Formula & Space group & Theory & V/N [Å³/atom] & experiment \\
\hline
Hf2RuOs & Fm-3m & r2SCAN & 17.0 & - \\
Nb₅MoSb₄Te₁₀ & Fmm2, #42 & r2SCAN+rVV10 & 23.8 & - \\
ThSnN & P4/nmm, #129 & r2SCAN & 23.2 & - \\
VB2 & C2/m & r2SCAN & 7.9 & VB2 (P6/mmm): volume = 7.82 Å³/atom (diffraction) \\